Calculated properties

* InAlPAs (P3m1): PBE V/N 24.9 Å³ per atom
* ordered SnS$_{1.5}$Se$_{0.5}$ (Cm, monoclinic), +2.4% equibiaxial strain in (100): BLYP+D3(BJ) (remark: doubtful) effective mass of electrons 0.35 mₑ
* CdCs$_{2}$Se$_{2}$O$_{6}$ (R$\bar{3}$m, rhombohedral), -1.5% equibiaxial strain in (10$\bar{1}$0): HSE06@PBE theoretical band gap 5.56 eV
* vacancy-ordered double perovskite SnCs$_{2}$Cl$_{6}$ (Fm$\bar{3}$m, cubic): optB88-vdW effective mass of electrons 0.50 mₑ
* marcasite-type FeP2 (Pnnm): PET-MAD-S 1.6+D3(BJ) (machine-learned potential) V/N 12.3 Å³ per atom
* Al2PAs (R3m), +0.75% biaxial strain in the (0001) plane: MACE-MPA-0 (machine-learned potential) V/N 22.1 Å³ per atom
* alpha-cristobalite SiO2 (P41212): BKS (force field) B$_{0}$ 22 GPa [experiment: bulk modulus = 11.5 GPa (single crystal, X-ray diffraction under pressure)]
* WSe$_{3}$ (P4/nmm, tetragonal): PET-OMAD-S (machine-learned potential) wavenumber of the lowest-lying optical phonon at the Brillouin zone centre (negative if imaginary) -56.74 1/cm
* β1-ZnNi, -1.6% equibiaxial strain in (001): PBE out-of-plane strain ε$_{⊥}$ for the (001) orientation 2.437 %
* CsCl-type AuMg: PET-MAD-S 1.6 (machine-learned potential) E$_{f}$ -0.60 eV/atom
* cubic perovskite CdCsCl$_{3}$: PBEsol wavenumber of the lowest-lying optical phonon at the Brillouin zone centre (negative if imaginary) 46.54 1/cm
* AlGaLi$_{2}$O$_{4}$ (C2/m, monoclinic), -3% equibiaxial strain in (010): PET-OMAD-S+D3(BJ) (machine-learned potential) V/N 7.8 Å³ per atom
* YLuO3 (R-3c): HSE06@PBE theoretical band gap 5.46 eV
* Be$_{2}$Li$_{2}$CSe (P4mm, tetragonal), constrained to the Li$_{2}$Be$_{2}$CTe lattice: r2SCAN+D4 theoretical band gap 1.27 eV
* ordered WSe$_{0.25}$Te$_{1.75}$ (P3m1, trigonal): GLLB-SC (remark: doubtful) hole eff. mass (directional harmonic avg.) 0.595 mₑ
* ordered W$_{0.5}$Mo$_{0.5}$O$_{3}$ (Amm2, orthorhombic), at a pressure of 1.5 GPa: GLLB-SC (remark: doubtful) effective mass of electrons 0.58 mₑ
* Lu2AuAlSe5 (P3m1): LAK DOS near E$_{F}$ (about ±0.2 eV) 0.120 states/eV per atom
* tetragonal perovskite TiPbO$_{3}$, +1.2% equibiaxial strain in (100): GW (G0W0@LDA) theoretical band gap 3.55 eV
* ScYB$_{2}$N$_{4}$ (Cm, monoclinic): SevenNet-0 (machine-learned potential) V/N 12.3 Å³ per atom
* WCrN$_{2}$ (Imm2, orthorhombic): PBE magnetic moment 0.38 μ_B/atom
* Sr2NbSnO6 (P4/mmm): r2SCAN (remark: doubtful: it includes the strain energy of another functional's geometry) E$_{f}$ -2.73 eV/atom
* ScY$_{2}$LaO$_{6}$ (P3m1, trigonal): PBEsol unit-cell parameter a 3.660 Å, lattice constant c 11.48 Å, crystallographic density D$_{x}$ 5.707 g/cm3, nearest-neighbor distance averaged over all atoms 2.243 Å
* ordered GeS$_{0.5}$Se$_{0.5}$, two-dimensional structure: LDA theoretical band gap 1.27 eV
* PdZrSe$_{4}$ (P2/m, monoclinic), +2.4% strain applied along the [001] axis: LDA DOS near E$_{F}$ (about ±0.2 eV) 0.298 states/eV per atom, energy relative to the unstrained structure 1.917 meV per atom, applied uniaxial stress (σ > 0 for tension) 1.288 GPa
* Sn$_{2}$LaKO$_{6}$ (I$\bar{4}$2m, tetragonal): PBEsol+D3 hole eff. mass (directional harmonic avg.) 1.288 mₑ
* SnH$_{4}$ (Cmcm, orthorhombic): PBEsol V/N 10.3 Å³ per atom
* paraelectric NbLiO$_{3}$ (R$\bar{3}$c, rhombohedral), -1% equibiaxial strain in (11$\bar{2}$0): HSE06@PBE theoretical band gap 4.48 eV [experiment: unstrained NbLiO3 (R3c): optical gap = 3.78 eV (single crystal, indirect, non-reduced crystal, optical absorption)]
* Co$_{2}$Fe$_{2}$N (P4/mmm, tetragonal), +0.8% equibiaxial strain in (001): PBE magnetic moment 1.60 μ_B/atom
* ScAgTi2O6 (I-42m): mBJ (remark: doubtful) hole eff. mass (directional harmonic avg.) 1.896 mₑ
* Sn$_{5}$Co$_{2}$La$_{4}$ (C2/m, monoclinic): PBE V/N 26.3 Å³ per atom
* Zn$_{5}$HgSe$_{6}$ (Pm, monoclinic), +2% equibiaxial strain in (001): mBJ effective mass of electrons 0.18 mₑ
* InRhLi$_{2}$ (F$\bar{4}$3m, cubic), at a pressure of 5 GPa: r2SCAN DOS near E$_{F}$ (about ±0.2 eV) 0.323 states/eV per atom, average Fermi velocity 8.209 10⁵ m/s